First-principles data

We ran r²SCAN+D3(BJ) on HfSeS (P-3m1) and found that its mean atomic volume is 23.6 Å³ per atom.
We ran HSE06+D3 on GaIn₅Se₆ (Cm) and found that its mean atomic volume is 29.2 Å³ per atom.
When WTaCN (P3m1) is calculated with r²SCAN, the mean atomic volume is 10.8 Å³ per atom.
When InNi₄Zr (F4̄3m) is calculated with PET-OMat-S (machine-learned potential), the mean atomic volume is 13.8 Å³ per atom.
We ran MS1 on cubic perovskite MnRbCl₃ and found that its mean atomic volume is 26.2 Å³ per atom.
We ran HSE on BiAg₈Ca₂Sb (P4̄m2) and found that its mean atomic volume is 21.6 Å³ per atom.
We ran r²SCAN-L on δ-WN (uniaxial strain ε = +4.5% along [0001]) and found that its mean atomic volume is 10.5 Å³ per atom. As measured, unstrained WN (P-6m2) has a volume of 10.23 Å³/atom (diffraction).
We ran r²SCAN+rVV10 on FeTl₂BiO₆ (R3) (remark: not the ground state) and found that its mean atomic volume is 13.6 Å³ per atom.
We ran GGA-PBEsol on Sn₄GaZn₃Sr₂ (P4̄m2) and found that its mean atomic volume is 24.2 Å³ per atom.
When Bi₂TaYO₈ (Imm2) is calculated with SevenNet-0 (machine-learned potential), the mean atomic volume is 14.7 Å³ per atom.
When Zn₂IrMgO₆ (R3) (at a pressure of 5 GPa) is calculated with PET-OMat-S (machine-learned potential), the mean atomic volume is 10.6 Å³ per atom.
We ran HSE on Zr₂WHfSi₄ (Pmm2) and found that its mean atomic volume is 17.2 Å³ per atom.
We ran PET-MAD-S 1.6 (machine-learned potential) on ordered In₀.₁₂₅Ga₀.₃₇₅Al₀.₅N (P3m1) (uniaxial strain ε = +1.5% along [0001]) and found that its mean atomic volume is 11.5 Å³ per atom.
When PbV₅ (Cmmm) is calculated with HISS+SOC, the mean atomic volume is 14.5 Å³ per atom.
We ran PET-OMAD-S+D3(BJ) (machine-learned potential) on C₃H₉ClSi (P2₁/m) (at a pressure of 4 GPa) and found that its mean atomic volume is 8.2 Å³ per atom.
When Sn₄AgRu₂ (R3̄m) is calculated with OFR2, the mean atomic volume is 20.9 Å³ per atom.
When L12 FePt3 (Pm-3m) (+1.6% uniaxial strain along [111]) is calculated with MEAM (force field) (remark: not the ground state), the mean atomic volume is 14.3 Å³ per atom. Measurements on unstrained FePt3 (Pm-3m) find a volume of 14.42 Å³/atom (diffraction).
We ran HSE06+D3(BJ) on HgTe (Pnma) and found that its mean atomic volume is 31.1 Å³ per atom. As measured, HgTe (F-43m) has a volume of 33.50 Å³/atom (diffraction).
When PdCoFe₁₀ (C2/m) (uniaxial strain ε = -2% along [010]) is calculated with EAM (force field), the mean atomic volume is 11.8 Å³ per atom.
When Al₃Cu₂NiHfSc₂ (Cm) is calculated with r²SCAN, the mean atomic volume is 16.1 Å³ per atom.
We ran GGA-PBEsol on Au₃Li₂Ce (P4/mmm) and found that its mean atomic volume is 17.1 Å³ per atom.
We ran GGA-PBEsol on Zn₂NiIr₂OsTa₂ (C222) and found that its mean atomic volume is 14.3 Å³ per atom.
We ran CHGNet 0.3.0+D3(BJ) (machine-learned potential) on HgZn4S2Te3 (Cm) (-1.5% biaxial strain in the (001) plane) and found that its mean atomic volume is 25.6 Å³ per atom.
We ran PET-OMAD-S (machine-learned potential) on 2H delafossite AlAgO₂ (ε_biax = +2.4% in the (112̄0) plane) and found that its mean atomic volume is 11.4 Å³ per atom. As measured, unstrained AlAgO2 (P63/mmc) has a volume of 11.09 Å³/atom (diffraction).
We ran GGA-PBEsol on HgBaKSb (F4̄3m) and found that its mean atomic volume is 34.1 Å³ per atom.
We ran SevenNet-l3i5+D3(BJ) (machine-learned potential) on BeP₂ (P2₁/c) (at a pressure of 5 GPa) and found that its mean atomic volume is 14.9 Å³ per atom.
We ran HSE06+D3 on C₁₂H₁₀Cl₂HgN₂O₄ (P1̄) and found that its mean atomic volume is 11.4 Å³ per atom. Measurements on C12H10Cl2HgN2O4 (P-1) find a volume of 11.63 Å³/atom (298 K, diffraction).
When CrN (I4/mmm) (ε_biax = -2% in the (110) plane) is calculated with r²SCAN, the mean atomic volume is 8.7 Å³ per atom. Experiment gives unstrained CrN (Fm-3m) a volume of 8.92 Å³/atom (diffraction).
We ran rVV10 on Pb₂H₂Cl₄ (P2₁/c) and found that its mean atomic volume is 26.2 Å³ per atom.
When InCuIrTi (F4̄3m) (ε_biax = +1.6% in the (111) plane) is calculated with LDA, the mean atomic volume is 15.1 Å³ per atom.
When MgKAsO₄ (I4̄) is calculated with r²SCAN, the mean atomic volume is 17.6 Å³ per atom.
We ran HSE on Sc2W2BC2 (P1) (+0.8% biaxial strain in the (001) plane) and found that its mean atomic volume is 13.4 Å³ per atom.